| crystal | space group | system | experiment | functional | remark | result |
|---|---|---|---|---|---|---|
| Be3ZnSeTe3 | Pm | - | - | DFT-HSE06 | - | computed smallest direct gap 2.295 eV |
| FrKF2 | R-3m, No. 166 | -3.6% biaxial strain in the (0001) plane | - | CAM-B3LYP | - | computed smallest direct gap 10.31 eV |
| K2AgIrH6 | P-3m1, No. 164 | - | - | LDA+SOC | - | computed smallest direct gap 2.390 eV |
| elpasolite Cs2LiYCl6 | - | - | band gap = 7.5 eV (estimate from optical spectroscopy) | DD-r2SCANH | - | computed smallest direct gap 8.225 eV |
| GeSi2 | Imma | -2% biaxial strain in the (001) plane | - | DFT-PBEsol | doubtful: the gap is so narrow that the bands may be crossed or inverted | computed smallest direct gap 0.855 eV |
| MgCdZnO3 | P3m1 | -1.5% biaxial strain in the (0001) plane, other dimensions held | - | LDA (VWN) | - | computed smallest direct gap 0.550 eV |
| CaZnOS | P63mc | +1.5% uniaxial strain along [11-20] | CaZnOS (P63mc): optical gap = 4.5 eV (the peak of the host exciton's band, not its onset, at 10 K, by luminescence excitation spectroscopy, on a powder) | SCAN0 | - | computed smallest direct gap 4.998 eV |
| SrMgBeN2 | I4mm, No. 107 | - | - | DFT (LDA) | - | computed smallest direct gap 0.348 eV |
| AlBN2 | P-4m2, No. 115 | +0.75% biaxial strain in the (110) plane | - | BLYP | - | computed smallest direct gap 3.367 eV |
| ZrSn2Se6 | P-3m1, No. 164 | - | - | HSE06+D3(BJ) | - | computed smallest direct gap 1.481 eV; hole mass (harmonic mean over directions) 0.459 m_e; shear modulus (Hill average) 26.37 GPa; Young's modulus (Hill average) 65.28 GPa; elastic constant C11 123.9 GPa; elastic constant C12 30.22 GPa |
| CsRbBr2 | P4/mmm, No. 123 | on the lattice of CsRbCl2 | - | DD-r2SCANH | - | computed smallest direct gap 7.513 eV |
| NaLiTa2S4 | P-3m1 | - | - | DFT-r2SCAN | - | computed smallest direct gap 1.683 eV |
| In3AlAs4 | Pmm2, No. 25 | - | - | DFT-HSE06 | - | computed smallest direct gap 0.918 eV |
| Ge3Si | Pmma, No. 51 | -3% biaxial strain in the (010) plane | - | r2SCAN0 | doubtful | computed smallest direct gap 1.400 eV |
| MgHgO2 | R-3m, No. 166 | +2.4% uniaxial strain along [0001] | - | DD-RSH-CAM | - | computed smallest direct gap 4.288 eV |
| Al6PAs4Sb | P3m1, No. 156 | on the lattice of Ga6PAs4Sb | - | DFT-HSE06 | - | computed smallest direct gap 1.273 eV |
| SrCdNBr | R-3m, No. 166 | - | - | DD-PBE0 | - | computed smallest direct gap 2.153 eV |
| B2NP | Pmc21 | - | - | optB88-vdW | - | computed smallest direct gap 1.223 eV |
| Sc5AuS8 | F-43m, No. 216 | on the lattice of Sc5AgS8 | - | DFT-HSE06 | - | computed smallest direct gap 1.844 eV |
| SrHfO3 | Cmcm, No. 63 | +3% biaxial strain in the (001) plane | SrHfO3 (Pnma): band gap = 6.1 eV (film, spectroscopic ellipsometry) | optB86b-vdW | - | computed smallest direct gap 3.168 eV |
| Ga2LuAlS6 | R3, No. 146 | - | - | DD-RSH-CAM | - | computed smallest direct gap 2.347 eV |
| TiSi2C3 | P3m1, No. 156 | at 15 GPa | - | vdW-DF-cx | - | computed smallest direct gap 1.103 eV |
| CaO | P6_3/mmc, No. 194 | +1.5% biaxial strain in the (0001) plane, other dimensions held | unstrained CaO (Fm-3m): smallest direct gap = 7.08 eV (assigned to Γ though others put the least direct gap at X, at an unstated temperature) | HISS | - | computed smallest direct gap 5.813 eV |
| AlP | P4_2/mnm, No. 136 | +1.5% biaxial strain in the (100) plane | unstrained AlP (phase not stated): smallest direct gap = 3.62 eV (77 K) | BEEF-vdW | - | computed smallest direct gap 1.822 eV |